We ran HSE06 on the (100) face of Rh2O3(II)-type ferric oxide (10.3 Å slab) (remark: doubtful: it includes the strain energy of another functional's geometry) and found that its surface energy γ is 1.06 J/m2. Experimentally, Fe2O3 (R-3c) has a mean surface energy of 1.357 J/m².
We ran HSE06 on a neutral Ga-on-Pt antisite defect in GaPtLaN [P4/nmm, no. 129] (calculated in a cell of 32 atoms) and found that its average DOS within approximately ±0.4 eV of the Fermi level is 0.255 states/eV per atom.
When dehydroxylated pyrophyllite (Al₂Si₄O₁₁) [P-1, no. 2] is calculated with rev-vdW-DF2, the cell volume per atom is 13.1 Å^3/atom. In the lab, it shows a volume of 13.06 Å³/atom (diffraction).
We ran GW (G₀W₀@r2SCAN) on the (010) surface of CdZn2Se3 [Cc] (6.1 Å film) and found that its computed Eg is 3.57 eV.
When Ti substituting for Sn in δ-AuSn [P63/mmc] (1 in 16) is calculated with r2SCAN (remark: doubtful), the substitutional energy is 0.42 eV.
We ran PBEsol on the (001) face of KGeTe₃ [P-1, no. 2] (6.5 Å slab) and found that its VBM depth below vacuum is 3.90 eV.
We ran LDA on Nb substituting for Sc (site 1 of 2) in Sc4InSnC2 [P-6m2] (1 in 16) and found that its average DOS within approximately ±0.4 eV of the Fermi level is 0.510 states/eV per atom.
When the (110) face of RhTiAs [F-43m, no. 216] (4.1 Å slab) is calculated with N12-SX, the computed Eg is 0.95 eV.